According to r²SCAN, orthorhombic nickel zirconium oxide NiZr₂O₅ in Cmcm has a maximum spin magnetic moment on a single atom of 1.690 μ_B.

At the Buckingham (force field) level, TiO2(B) in C2/m (+1.6% biaxial strain in the (001) plane, other dimensions held) shows an E_strain of 7.778 meV per atom and a half-trace of the in-plane stress tensor (compression negative) of 6.220 GPa.

At the r2SCAN+D3(BJ) level, monoclinic ordered Sb₂Se₀.₅Te₂.₅ in Cm (pressurized to 2 GPa) shows a lattice parameter a of 15.01 Å, a b lattice parameter of 4.167 Å, a c-axis lattice parameter of 9.603 Å, a crystal density of 6.681 g/cm3, a mean NN distance of 2.811 Å and a minimum first-shell coordination distance d_min of Sb of 2.630 Å.

At the PBEsol level, cubic V-Zn compound VZn₃ in Pm3̄m shows a cell volume per atom of 13 A^3/atom. In the lab, it shows a volume of 14.24 Å³/atom (diffraction).

At the r2SCAN+rVV10 level, monoclinic Ge₂SSe₃Sn₂ in Pm ((001) in-plane biaxial strain of -3%) shows a lattice parameter a of 4.435 Å, a b lattice parameter of 3.796 Å, a c-axis lattice parameter of 11.33 Å, a crystal density of 5.675 g/cm3, a mean NN distance of 2.569 Å and a minimum first-shell coordination distance d_min of Se of 2.556 Å.

According to PET-OMat-S (machine-learned potential), VGeSi in I4mm has a bulk modulus K of 150 GPa.

At the PBEsol level, monoclinic Ru-Ni-Cu compound RuNi₂Cu₂ in C2/m ((100) in-plane biaxial strain of +1.5%) shows a total magnetic moment per atom of 0.4 μB/atom.

At the LDA level, TiHfCN in P4/mmm (-1.6% uniaxial strain along [001]) shows a density of electronic states g(E) within roughly 0.2 eV on either side of the Fermi level of 0.297 states/eV per atom and a mean magnitude of the group velocity on the Fermi surface of 6.542 10⁵ m/s.

At the LDA level, trigonal S₃SeVW in P3m1 shows a density of electronic states g(E) within roughly 0.2 eV on either side of the Fermi level of 0.535 states/eV per atom and a maximum spin magnetic moment on a single atom of 0.001 μ_B.

According to LDA, a sheet of Ta4MoS10 (+1.6% biaxial strain in its plane) has a work function φ of 6.2 eV.

According to PET-OMat-S (machine-learned potential), trigonal BrCuLuN in P3m1 has a lowest zone-centre optic mode frequency (negative when imaginary) of -46.74 cm^-1.

According to PBEsol, monoclinic sodium lithium cadmium bromide Na₃Li₃CdBr₈ in C2/m has a cell volume per atom of 25 A^3/atom.